Computed values

1. V3Ru2Fe in P4/mmm, No. 123, at 12 GPa: DFT (PBEsol) magnetic moment 0.2 μB/atom
2. KAg3ZrSe2S2 in Cmm2, +1% biaxial strain in the (001) plane: vdW-DF3-opt2 calculated smallest direct gap 1.659 eV
3. CuNCO in P21/m: r²SCAN+D3(BJ) cell volume per atom 13 Å^3/atom
4. Cu2In3Au2 in C2/m, No. 12: optB88-vdW DOS near EF (about ±0.2 eV) 0.327 states/eV per atom
5. Mg6Rh2Pt in P-3m1, No. 164, +2% biaxial strain in the (0001) plane: DFT-LDA calculated bandgap energy 0.0 eV
6. CdSc2CSn in P4/mmm, No. 123: WC cell volume per atom 18 Å^3/atom
7. TiBrI2 in Ama2, No. 40, +2% uniaxial strain along [010]: rVV10 (remark: doubtful) cell volume per atom 34 Å^3/atom
8. Ga5N2PAs2 in R3m, No. 160: r2SCAN meta-GGA cell volume per atom 17 Å^3/atom
9. copper vanadium selenide in Pmn2_1, No. 31: r2SCAN meta-GGA energy relative to the Imm2 phase -6.11 meV/atom
10. In2Al5Sb6As in R3m, No. 160, -4.5% biaxial strain in the (0001) plane, other dimensions held: PBEsol0 calculated smallest direct gap 1.452 eV
11. chalcopyrite zinc germanium arsenide in I-42d, No. 122, at 1 GPa: r²SCAN0 calculated bandgap energy 1.9 eV [experimental value: ZnGeAs2 (I-42d) at ambient pressure: band gap = 1.15 eV]
12. SC16 gallium(III) arsenide in Pa-3, No. 205, -4.5% uniaxial strain along [111]: GFN1-xTB (tight binding) cell volume per atom 22 Å^3/atom [experimental value: unstrained GaAs (F-43m): volume = 22.59 Å³/atom (diffraction)]
13. RbKC2O2 in Cmcm, No. 63: PBEsol+D3(BJ) calculated bandgap energy 2.1 eV
14. TiZr3SSe7 in P3m1, No. 156: HSE06+D3(BJ) calculated bandgap energy 0.7 eV
15. Y4CoCuPd in P2/m: HSE06 hybrid DFT cell volume per atom 23 Å^3/atom
16. In3As2Sb in Immm, No. 71: HISS calculated bandgap energy 0.0 eV
17. C2H6N4Se2 in P2_1/c, No. 14, at 3 GPa: rVV10 calculated smallest direct gap 0.940 eV
18. Ag2AuCu5 in Amm2, No. 38, at 5 GPa: DFT (PBEsol) reflectance R at λ = 589 nm 71.37 %, n(589 nm) 1.133, absorption index k at 589 nm 3.359, n(193 nm) 1.204, absorption index k at 193 nm 1.433
19. AlSe2 in P1, No. 1: HSE06 hybrid DFT Debye temperature ΘD from the average sound velocity 202.6 K
20. SrAsP in Pna2_1, No. 33: DFT (PBEsol) cell volume per atom 28 Å^3/atom
21. Mg3Cu2Hg2P4 in P-3m1, No. 164: PET-OMat-S (machine-learned potential) lowest q = 0 optical phonon frequency ν_opt (minus sign if imaginary) 18.80 1/cm
22. Ag4In3SbO4S4 in I4mm, No. 107: r2SCAN meta-GGA DOS near EF (about ±0.4 eV) 0.214 states/eV per atom
23. Ti2N2S in Cmc2_1, No. 36, +2% uniaxial strain along [001], other dimensions held: r2SCAN meta-GGA mean nearest-neighbour distance 1.976 Å, min. Ti–1NN distance 1.898 Å, longest Ti–X distance (X = first-shell neighbor) 1.915 Å
24. Fe3Sn in P6_3/mmc, No. 194, +0.5% biaxial strain in the (10-10) plane: r2SCAN meta-GGA magnetic moment 2.0 μB/atom [experimental value: unstrained Fe3Sn (P63/mmc): saturation moment per atom = 1.7 μB (single crystal, 2 K, SQUID magnetometry)]
25. Fe3CoMn2 in C2/m, No. 12: MEAM (force field) cell volume per atom 12 Å^3/atom
26. HfVSe2Te2 in Cm: rVV10 (remark: doubtful) DOS near EF (about ±0.2 eV) 0.499 states/eV per atom
27. Mg2PN3 in Cmc2_1, No. 36, -2.4% uniaxial strain along [010]: r2SCAN meta-GGA ΔE vs. the undeformed cell 4.419 meV/atom, uniaxial stress (tension positive) -5.308 GPa
28. CuHg2AlTe4 in Pmn2_1, No. 31, -3% uniaxial strain along [100]: r2SCAN meta-GGA cell volume per atom 31 Å^3/atom
29. Hg3PI3 in Pm, No. 6, on the lattice of Hg3AsI3: HSE06 hybrid DFT calculated smallest direct gap 1.321 eV, mh* (harmonic average over directions) 0.472 mₑ
30. Ba4Ni in Pm-3m, No. 221: HSE06 hybrid DFT cell volume per atom 52 Å^3/atom
31. NiTaF6 in P4/mmm, No. 123, P4/mmm order with 67% unlike pairs: PBEsol+U DOS near EF (about ±0.4 eV) 0.350 states/eV per atom, near-EF spin polarization 20.12 %, maximum site-projected spin moment 1.808 Bohr magnetons
32. calcium acetylide in I4/mmm, No. 139, -3.6% biaxial strain in the (110) plane: GW (G0W0 from PBE) calculated smallest direct gap 3.827 eV